When ordered Sb2S1.5Te1.5 (space group R3m, #160) is calculated with PBE+D3(BJ), the formation energy is -0.24 eV/atom.
When AlVO3 (space group R-3, #148) is calculated with PBE+U, the largest spin moment on one atom is 1.850 μB.
We ran WC on KLiZnS2 (space group I-4m2) and found that its volume is 20.1 Å³/atom.
When Ge2InBiTe5 (space group P3m1, #156) is calculated with rev-vdW-DF2, the density of states within about 0.2 eV of the Fermi level is 0.322 states/eV per atom.
We ran DFT (PBEsol) on Cd5Zn3SSe7 (space group R3m) (-2.4% biaxial strain in the (0001) plane) and found that its lattice constant a is 4.049 Å, its lattice constant c is 83.75 Å, its density is 5.625 g/cm³, its mean distance to the nearest neighbour is 2.506 Å, its shortest distance from Cd to its first shell of neighbours is 2.500 Å and its longest distance from Cd to its first shell of neighbours is 2.626 Å.
When alpha-Ta2C (space group P-3m1, #164) is calculated with DFT (PBEsol), the density of states within about 0.2 eV of the Fermi level is 0.236 states/eV per atom and the mean Fermi velocity is 4.384 10⁵ m/s.
We ran revPBE on Sn2InPd (space group P-3m1, #164) (biaxial ε∥ = +1.2%, (10-10) plane) and found that its density of states within about 0.2 eV of the Fermi level is 0.399 states/eV per atom and its mean Fermi velocity is 7.557 10⁵ m/s.
When PtVS2Se2 (space group P-3m1, #164) is calculated with r2SCAN+rVV10, the magnetic moment is 0.21 μB/atom.
We ran r2SCAN+SOC on Cd4Se3Te (space group P3m1) (+1.5% uniaxial strain along [0001]) and found that its computed band gap is 0.23 eV.
When YbC6 (space group P63/mmc, #194) is calculated with PBE+D4, the density of states within about 0.4 eV of the Fermi level is 0.199 states/eV per atom.
When ZnPb3O4 (space group P4/mmm, #123) is calculated with rVV10 (remark: doubtful), the elastic constant C11 is 134.2 GPa, the elastic constant C12 is 59.97 GPa, the elastic constant C13 is 31.47 GPa, the elastic constant C33 is 40.81 GPa and the elastic constant C44 is -3.13 GPa.
Experimentally, BN (hexagonal (layered), P63/mmc) has a smallest direct gap of 6.42 eV (film, 300 K, photocurrent excitation spectroscopy). We ran rev-vdW-DF2 on h-BN (space group P63/mmc, #194) ((0001)-plane biaxial strain: +2%, cell clamped out of plane) and found that its computed smallest direct gap is 3.351 eV.
We ran PET-OMat-S (machine-learned potential) on ordered Sc0.5Ga0.5N (space group R-3m, #166) (biaxial ε∥ = +1%, (10-10) plane) and found that its volume is 10.8 Å³/atom.
We ran DFT (PBE) on Ga2Fe3Nb3C2 (space group P-4m2, #115) (in the Cr3Fe3Ga2C2 lattice) (remark: doubtful) and found that its spin polarisation near the Fermi level is -8.11 % and its largest spin moment on one atom is 1.291 μB.
We ran rev-vdW-DF2 on NiPt2CoSi4 (space group Pm, #6) (biaxial ε∥ = -3%, (010) plane) and found that its volume is 13.3 Å³/atom.
We ran DFT (PBE) on a freestanding sheet of Sb2SeTe2 and found that its lowest optical phonon at the zone centre (negative if imaginary) is 41.92 cm⁻¹.
We ran DFT (PBE) on AlInO3 (space group R3m, #160) (biaxial ε∥ = -1.5%, (10-10) plane) and found that its energy relative to the unstrained cell is 4.978 meV/atom and its mean in-plane stress, positive in tension is -4.539 GPa.
When Li3La (space group Fm-3m) is calculated with r2SCAN meta-GGA, the density of states within about 0.2 eV of the Fermi level is 1.118 states/eV per atom and the mean Fermi velocity is 2.326 10⁵ m/s.
When TiVCN (space group Cm, #8) is calculated with LAK (remark: doubtful: it includes the strain energy of another functional's geometry), the formation energy is -1.11 eV/atom.
We ran DFT (PBE) on Zn6Cu2CO (space group P4/mmm) and found that its volume is 14.1 Å³/atom.
We ran r2SCAN meta-GGA on SnGe (space group P63mc) (-1.6% uniaxial strain along [11-20]) and found that its energy relative to the unstrained cell is 2.148 meV/atom and its uniaxial stress, positive in tension is -1.508 GPa.
When AgH4AsO4 (space group P2/m, #10) is calculated with SevenNet-l3i5+D3(BJ) (machine-learned potential) (remark: doubtful: it relaxed to a cell whose proportions differ from the given one's by over 8%), the volume is 9.5 Å³/atom.
When a freestanding sheet of Cr2S2Se is calculated with DFT (PBEsol), the work function is 5.18 eV.
We ran GFN1-xTB (tight binding) on ordered Sn0.25Si0.75C (space group Amm2, #38) (uniaxial [100] strain of -1.6%) and found that its volume is 11.6 Å³/atom.